Simulation summary

[HSE] Cs2CoPd2S4 (space group Fmmm) (remark: the magnetic order is undecided): site magnetic moment (max.) = 1.08 μB, saturation magnetization = 0.00 T, energy gain of the FM state over the most stable alternative spin configuration = -1 meV per magnetic atom
[HSE] Ti2VO4 (space group Fdd2): ΔE_f = -2.9 eV per atom
[r²SCAN] YZn10Al2 (space group Fmmm): ρ = 6.57 g/cm3, decomposition energy (negative if stable) = 23 meV atom⁻¹, cohesive energy = 2.19 eV per atom, total density of states (TDOS) at E_F = 0.22 per eV per atom
[r²SCAN] Sr3IrN3 (space group P6_3/m), (21-30) facet: E_surf = 0.7 J m-2
[GGA-PBEsol] Co3Si (space group P63/mmc): volume = 10 Å^3/atom
[r²SCAN] Fe4Pt (space group I4/m), (210) facet: E_surf = 2.4 J m-2
[r²SCAN] Ti5Sn (space group P21/m): magnetic moment per atom = 0.0 Bohr magnetons per atom
[r²SCAN] OsSi2 (space group Cmce): magnetic moment per atom = 0.0 Bohr magnetons per atom
[r²SCAN] FeCo5Ga2 (space group I4/mmm): magnetic moment per atom = 1.4 Bohr magnetons per atom
[r²SCAN] Pb3Zn3V2TeO14 (space group P321): volume = 15 Å^3/atom [lab value: volume = 14.47 Å³/atom (293 K, diffraction)]
[r²SCAN] Nd5Hf3N8 (space group R-3m): ΔE_f = -1.7 eV per atom
[HSE] K3FeAs2O6 (space group P-3m1): calculated direct gap E_g^dir = 2.56 eV, ρ = 3.69 g/cm3, decomposition energy (negative if stable) = 52 meV atom⁻¹
[r²SCAN] chalcopyrite BeGeAs2: volume = 20 Å^3/atom
[HSE] ordered Sr0.8Ca0.2Cl2 (space group I4/m): calculated direct gap E_g^dir = 6.68 eV
[r²SCAN] Mo3Si4 (space group I4/mmm), (001) facet: E_surf = 1.5 J m-2
[r2SCAN+U] Y3MoO6 (space group R-3): G = 61 GPa, Young's modulus = 162 GPa
[r²SCAN] NH4CaCl3 (space group Pmc2_1), (001) facet: E_surf = 0.3 J m-2
[r2SCAN+DMFT at 600 K with a fixed double counting, paramagnetic] Ti2NbSi (space group Cmcm): DMFT-calculated electronic gap of the paramagnet = 0.0 eV, mass renormalisation factor within DMFT = 1.15, DMFT local moment μ_loc (instantaneous) = 1.717 μB, long-time μ_loc (DMFT) = 0.09 μB
[diffusion Monte Carlo on cohesion (with LDA's fixed nodes)] cubic SrF2 (space group Fm-3m): DMC cohesive energy = 5.39 eV per atom [lab value: cohesive energy = 5.29 eV per atom (fluorite)]
[r²SCAN] ZrTa2C2 (space group C2/c), (11-1) facet: vacuum work function = 3.2 eV
[r²SCAN] Al(IO3)3 (space group P6_3): ΔE_f = -0.9 eV per atom
[r²SCAN] half-Heusler YPtSb: ρ = 9.44 g/cm3, decomposition energy (negative if stable) = -173 meV atom⁻¹, cohesive energy = 5.47 eV per atom
[r2SCAN+U] Ruddlesden-Popper Sr3Cr2O7: volume = 12 Å^3/atom
[PBEsol+DMFT at 600 K, paramagnetic] K2Cu3Ge5O14 (space group P-1): largest instantaneous local magnetic moment along one axis from DMFT = 0.94 μB, max. long-lived local moment m_z (DMFT, PM phase) = 0.90 μB